Computed values

In the lab, RuSe2 (Pa-3) shows a volume of 17.41 Å³/atom (diffraction). Within r2SCAN+D4, cubic RuSe2 is found to have a volume of 18 Å³ per atom.

CsBi3Se5 in Pnma, #62 (structure from r2SCAN with the rVV10 vdW correction) was studied in B3LYP, where its calculated least direct gap equals 1.99 eV.